Calculated properties

tetragonal KAuC2 (space group P42/mmc), +2.4% biaxial strain in the (001) plane
functional: HISS
calculated band gap: 3.43 eV

cubic Cs2SrCdCl6 (space group Fm-3m), -0.8% biaxial strain in the (110) plane
functional: DD-PBE0
calculated band gap: 7.43 eV

GaBAs2 (space group R3m), +1% biaxial strain in the (10-10) plane
functional: WC
calculated band gap: 0.18 eV

rhombohedral TiTa4 (space group R-3m), -3.6% biaxial strain in the (0001) plane, other dimensions held
functional: DFT-HSE06
calculated band gap: 0.00 eV

tetragonal Li2MgGeTe4 (space group I-4)
functional: DFT-HSE06
calculated band gap: 1.92 eV

CuAu-ordered copper indium disulfide, +0.5% biaxial strain in the (001) plane
functional: DFT-HSE06
calculated band gap: 1.17 eV
observed: unstrained CuInS2 (chalcopyrite, I-42d): band gap 1.53 eV (single crystal, 300 K, spectroscopic ellipsometry)

hexagonal TaNi6In (space group P-6m2)
functional: HISS
calculated band gap: 0.00 eV

orthorhombic MoIrSi (space group Imma), on the lattice of MoIrAl
functional: DFT-HSE06
calculated band gap: 0.00 eV

tetragonal AuGaS2 (space group P42/m), on the lattice of AuAlS2
functional: DFT-HSE06
calculated band gap: 3.71 eV

tetragonal CaAuAgGe2 (space group I-4m2)
functional: HISS+SOC
calculated band gap: 0.00 eV

rhombohedral RbNaPtH2 (space group R3m)
functional: HISS
calculated band gap: 2.80 eV

cubic ZrRuTe (space group F-43m), +2.4% uniaxial strain along [111]
functional: WC
calculated band gap: 0.95 eV

monoclinic MgZnCd5Te7 (space group Cm), at 3 GPa
functional: DFT-HSE06
calculated band gap: 2.00 eV

tetragonal PoGa2Se4 (space group I4/m)
functional: DFT-PBEsol
calculated band gap: 1.22 eV

Ga3P2As (space group I-4m2)
functional: DFT-PBEsol
calculated band gap: 1.27 eV

rhombohedral MgZn4Se2Te3 (space group R3m), -1% uniaxial strain along [1-100]
functional: DFT-HSE06
calculated band gap: 1.53 eV

CsTiO6I (space group P312), -2% biaxial strain in the (0001) plane
functional: DFT-PBEsol
calculated band gap: 2.14 eV

Ru2AlP (space group P4/mmm)
functional: DFT-HSE06
calculated band gap: 0.00 eV

tetragonal iron distannide (space group P4/mmm)
functional: DFT-PBEsol
calculated band gap: 0.00 eV

ZnAlBS4 (space group I-4)
functional: DFT-HSE06
calculated band gap: 4.14 eV

tetragonal aluminium nitride (space group P42/mnm)
functional: HISS
calculated band gap: 6.23 eV
observed: AlN (P63mc): band gap 6.0 eV (direct)

monoclinic CsKAgSb (space group P21/m), -3.6% biaxial strain in the (001) plane
functional: DFT-HSE06
calculated band gap: 1.51 eV

K4ICl7 (space group P1)
functional: DFT-PBEsol
calculated band gap: 2.08 eV

orthorhombic ZrTa2C (space group Cmmm), +1% biaxial strain in the (001) plane
functional: r2SCAN+SOC
calculated band gap: 0.00 eV

In4AlAsSb4 (space group R3m)
functional: HISS
calculated band gap: 0.40 eV

polar orthorhombic zirconium(IV) oxide, -0.5% biaxial strain in the (010) plane
functional: TASK
calculated band gap: 5.09 eV
observed: unstrained ZrO2 (phase not stated): band gap 5.8 eV

tetragonal Na2MgSnSe4 (space group I-4), at 0.5 GPa
functional: DFT-HSE06
calculated band gap: 2.68 eV

orthorhombic AuAl (space group Pnma)
functional: TPSS
calculated band gap: 0.00 eV
observed: AuAl (monoclinic B31, P21/m): band gap 0 eV (metallic, no gap)

HfTiW (space group Imma)
functional: SCAN
calculated band gap: 0.00 eV

NbCu (space group P4/mmm), on the lattice of NbPt
functional: DFT-HSE06
calculated band gap: 0.00 eV

SiBiTe3 (space group R-3)
functional: HSE06+D3(BJ)
calculated band gap: 1.05 eV
observed: band gap 0.25 eV (infrared absorption edge)

cubic ZrCu2Ga (space group Fm-3m)
functional: HISS+SOC
calculated band gap: 0.00 eV